DFT results

## calcium metagermanate wollastonite
r²SCANh results
calculated energy gap: 5.22 eV

## hexagonal Ba3Sr3Sb2N2(21-30) surface in P63/mmc
r²SCAN+rVV10 results
remark: may be polar
surface energy σ: 0.83 J m-2

## ScNi4In in F-43m, (210) surface, no spin
r²SCAN+rVV10 results
surface energy σ: 2.30 J m-2

## tetragonal AgIn3Sb2Te2 in P-4m2
HSE06 results
phonon mean-free-path at a normalised accumulated thermal conductivity of 0.5 at 300 K (Peierls–Boltzmann equation, HSE06): 80.1 nm
four-phonon scattering fraction for heat-carrying phonons at 300 K (BTE, HSE06): 23.4 %

## trigonal Tl2SnP2S6 in P-3m1
r²SCAN+rVV10 results
ρ: 4.89 g/cm3
E_compound − E_competing phases: 32 meV/atom
atomisation energy per atom: 3.48 eV atom⁻¹

## Ni6GaSi in P4/mmm
r²SCAN+DMFT at 600 K with a fixed double counting results
remark: with mostly assumed scattering
paramagnetic DMFT electronic thermal conductivity at 600 K: 28.5 W/(m·K)

## CsKTiO3 in C2/c
r²SCAN results
total magnetic moment per atom: 0.00 μB per atom

## cubic KSmB12 in Fm-3m
PBEsol results
enthalpy of formation: -0.30 eV atom⁻¹

## triclinic BaGa2SiSe6 in P1
HSEsol results
total magnetic moment per atom: 0.00 μB per atom

## MgZn4Se5 in P3m1
r²SCAN+rVV10 results
phononic thermal conductivity κ_ph parallel to the crystallographic a axis at 300 K from the BTE at the r2SCAN level: 13.95 W/(m·K)
b-axis lattice thermal conductivity at 300 K from the Boltzmann transport equation with r2SCAN: 13.95 W/(m·K)
c-axis lattice thermal conductivity at 300 K from the Boltzmann transport equation with r2SCAN: 8.97 W/(m·K)
Λ at κ_cum/κ_L = 0.5 (r2SCAN phonon BTE, 300 K): 93.2 nm
average LTC at 300 K excluding isotope scattering, from r2SCAN Boltzmann transport calculations: 12.95 W/(m·K)
4-phonon to total scattering rate ratio for heat-carrying modes (phonon BTE, r2SCAN, 300 K): 15.3 %

## hexagonal Na8SnO6 in P63cm
HSE06, with r²SCAN's spin-orbit correction results
calculated photodiode band gap: 2.56 eV

## SrZn2O3 in Pmn21
evGW0 from r²SCAN results
minimum vertical QP gap in eigenvalue-only self-consistent GW with fixed W (evGW0): 4.07 eV

## monoclinic Cu2CdGeSe3S in Cm
r²SCAN's bands fitted to HSE06's (with spin-orbit coupling) results
HSE06 band gap of the underlying bands, including spin–orbit coupling: 1.03 eV

## tetragonal germanium(IV) sulfide (GeS2) in I-42d
perturbation theory (r²SCAN) results
electronic relative permittivity ε_el provided to AMSET: 5.3

## tetragonal aluminum orthophosphate (AlPO4) in I-4
r²SCAN+rVV10 results
atomic volume: 14.7 Å³ per atom
observed: volume = 12.94 Å³/atom (diffraction)

## Cu2ZnGeSe2S2 in Pmn21
r²SCANh results
remark: without LO-TO splitting
highest phonon wavenumber at q = 0 (without LO–TO splitting): 377 1/cm

## cubic Ta3AlC4 in Pm-3m
r²SCAN results
ρ: 11.87 g/cm3
E_compound − E_competing phases: 101 meV/atom
atomisation energy per atom: 7.70 eV atom⁻¹
DOS(E_F): 0.21 per eV per atom

## orthorhombic Ba4Ag3Mn2O4S4(0 0 1) surface in Ibam
r²SCAN results
surface energy σ: 0.57 J m-2

## LaIr2Al2 in P4/nmm, (104) surface
r²SCAN results
surface energy σ: 1.67 J m-2

## monoclinic Mn2TaSe6 in C2/m, temperature: 300
r²SCAN results
remark: without scattering by electrons or spins; metallic, and in good metals electrons carry most of the heat; the lattice part leaves out scattering by electrons, so may be too high
largest principal value of the r2SCAN BTE lattice thermal conductivity tensor at 300 K: 3.15 W/(m·K)
average LTC at 300 K excluding isotope scattering, from r2SCAN Boltzmann transport calculations: 1.85 W/(m·K)
phononic thermal conductivity κ_ph parallel to the crystallographic a axis at 300 K from the BTE at the r2SCAN level: 1.10 W/(m·K)
b-axis lattice thermal conductivity at 300 K from the Boltzmann transport equation with r2SCAN: 3.15 W/(m·K)
c-axis lattice thermal conductivity at 300 K from the Boltzmann transport equation with r2SCAN: 1.18 W/(m·K)

## triclinic copper(II) metavanadate (CuV2O6) in P-1, gap: HSE06, wavelength: 589, thickness: 500
r²SCAN+U results
calculated Kane energy parameter of the lowest vertical band-to-band transition: 0.10 eV

## stillwellite-type LaSiBO5 in P31
HSE06 results
calculated energy gap: 7.18 eV

## trigonal SrCa2P2 in P-3m1
Boltzmann equation in r²SCAN results
coherence fraction κ_C/(κ_P + κ_C) at 300 K from r2SCAN BTE calculations: 3.06 %
κ_L anisotropy (max/min) at 300 K from the r²SCAN phonon BTE: 1.21
lattice thermal conductivity along the least conductive direction at 300 K (BTE, r2SCAN): 3.72 W/(m·K)
mean relative spectral width of the phonon modes at 300 K from Boltzmann transport theory at the r²SCAN level: 1.91 %
average lattice thermal conductivity at 300 K from the Boltzmann transport equation with r2SCAN: 4.24 W/(m·K)
direction-averaged κ_L (r2SCAN, 300 K, 20 nm grains): 1.89 W/(m·K)

## orthorhombic Nb2Pd3Se8(1 0 0) surface in Pbam
r²SCAN results
surface energy σ: 0.19 J m-2

## Li2PdH2 in I4/mmm
r²SCAN+rVV10 results
atomic volume: 9.7 Å³ per atom

## orthorhombic Ca2Al4Si5O18 in Cccm
HSE06 results
calculated smallest direct gap: 6.52 eV

## orthorhombic Sr2Pd4Tl3 in Cmce
phonons alone in r²SCAN, at 300 K results
electron λ_mfp (300 K, r2SCAN): 5.0 nm

## Sc3Ga3Al in Cmcm
r²SCAN results
phonon-limited resistivity at 300 K along the most conductive direction (r2SCAN): 32.13 uOhm cm
resistivity ratio of the least conductive to the most conductive direction at the r2SCAN level: 3.08
ρ_ph(77 K) from Ziman's resistivity formula: 7.88 uOhm cm
temperature coefficient of the phonon-limited resistivity at 300 K in r2SCAN: 0.366 % per K
Drude momentum relaxation time at T = 300 K calculated with r²SCAN: 12.0 fs
unscreened plasma frequency ω_p from the r²SCAN functional: 2.75 eV

## CuSn2Sb3 in P3m1
r²SCAN+rVV10 results
principal plasma energy ratio ħω_p,mid/ħω_p,max: 0.93
total solar absorptance of a smooth, flat surface: 32 %
daylight transmittance at a film thickness of 10 nm: 24 %
plasmonic quality factor −ε_1/ε_2 at 1064 nm: 0.65
power reflection coefficient at 1064 nm: 75 %
ΔR between polarizations at 1064 nm: 3 points

## rhombohedral Y2AgAl3 in R-3m, spin-orbit: if heavy
r²SCAN results
ω_log (r2SCAN, with any SOC correction): 18.1 meV
London magnetic penetration depth of the defect-free crystal (r2SCAN plus any SOC correction): 50 nm
intrinsic coherence length ξ_0 (r²SCAN, SOC-corrected where applicable): 5062 nm
λ⟨ω²⟩ (r2SCAN, with any SOC correction): 161 meV²

## HfRhSi in Pnma
Eliashberg theory (on r²SCAN's linear response, with PBEsol's spin-orbit correction) results
γ (r2SCAN, with SOC correction if any): 7.73 mJ/(mol K²)
superconducting transition temperature from anisotropic Eliashberg theory in r2SCAN, including any correction for spin-orbit coupling: 5.0 K
electron-phonon coupling constant λ: 0.71
T_c from the isotropic Eliashberg equations using r2SCAN with any SOC correction applied: 4.7 K
relative spread of the superconducting gap over the Fermi surface (r2SCAN, with any SOC correction): 30 %
London magnetic penetration depth of the defect-free crystal (r2SCAN plus any SOC correction): 91 nm

## GdPdBi in F-43m
r²SCAN results
bulk elastic modulus: 84 GPa